DFT results

TiVInC (space group P-6m2)
functional: r2SCAN+SOC
mean atomic volume: 14.1 A^3/atom

Au2P2Se3O (space group Cm)
functional: HSE06+D3(BJ)
mean atomic volume: 20.6 A^3/atom

MgCdHg2Te4 (space group Pm)
functional: HSE06 hybrid DFT
mean atomic volume: 35.0 A^3/atom

NaSbSe2 (space group R-3m), -1.5% biaxial strain in the (11-20) plane
functional: DFT (PBEsol)
mean atomic volume: 24.8 A^3/atom

MgRuO4 (space group Pnc2), +0.8% biaxial strain in the (001) plane
functional: HSE06 hybrid DFT
remark: doubtful: it relaxed to a cell whose proportions differ from the given one's by over 8%
mean atomic volume: 10.7 A^3/atom

FeCoPd2P2 (space group P-4m2)
functional: PET-OMat-S (machine-learned potential)
mean atomic volume: 12.8 A^3/atom

ordered AlP0.25As0.75 (space group Amm2), 4 GPa
functional: PET-OMAD-S (machine-learned potential)
mean atomic volume: 21.2 A^3/atom

alpha-As2Te3 (space group C2/m), -4.5% uniaxial strain along [001]
functional: r2SCAN+D3(BJ)
mean atomic volume: 28.4 A^3/atom
experiment: unstrained As2Te3 (C2/m): volume = 28.47 Å³/atom (diffraction)

MgCdSe2 (space group R3m), -3.6% uniaxial strain along [0001]
functional: SevenNet-0 (machine-learned potential)
mean atomic volume: 28.0 A^3/atom

W4Nb2Ta2BC3 (space group Cm)
functional: PET-OMat-S (machine-learned potential)
mean atomic volume: 13.5 A^3/atom

PtNiV10 (space group P-1)
functional: r2SCAN meta-GGA
mean atomic volume: 13.1 A^3/atom

Pt2CdGa2 (space group P-3m1)
functional: rev-vdW-DF2
mean atomic volume: 17.9 A^3/atom

Hf2MoCu (space group P4/mmm)
functional: rev-vdW-DF2
mean atomic volume: 17.4 A^3/atom

Al7As2Sb5 (space group R3m)
functional: r2SCAN meta-GGA
mean atomic volume: 27.5 A^3/atom

PbB2Se4 (space group I422)
functional: PET-OMat-S (machine-learned potential)
mean atomic volume: 22.9 A^3/atom

Zr2P2O (space group C2/m), -2% equibiaxial strain in (100)
functional: r2SCAN meta-GGA
mean atomic volume: 18.4 A^3/atom

CuAl (space group P2/m)
functional: EAM (force field)
remark: doubtful: it relaxed to a cell whose proportions differ from the given one's by over 8%
mean atomic volume: 14.5 A^3/atom
experiment: CuAl (C2/m): volume = 14.03 Å³/atom (diffraction)

corundum-type Ga2O3, +2% equibiaxial strain in (10-10)
functional: GFN1-xTB (tight binding)
mean atomic volume: 10.7 A^3/atom
experiment: unstrained Ga2O3 (C2/m): volume = 10.44 Å³/atom (273 K, diffraction)

ordered IrGa0.5Al0.5 (space group P4/mmm)
functional: vdW-DF-cx
mean atomic volume: 13.7 A^3/atom

CaSrGe2TeS3 (space group Pm)
functional: r2SCAN+rVV10
mean atomic volume: 25.7 A^3/atom

Al2Pt4ZrY (space group P-6m2)
functional: r2SCAN meta-GGA
mean atomic volume: 17.9 A^3/atom

MgAg5 (space group R32)
functional: HSE06 hybrid DFT
mean atomic volume: 17.9 A^3/atom

AlS (space group P63/mmc)
functional: PET-OMat-S+D3(BJ) (machine-learned potential)
mean atomic volume: 21.2 A^3/atom

Mg3Rh4Al (space group P4/mmm)
functional: PET-OMat-S (machine-learned potential)
mean atomic volume: 14.7 A^3/atom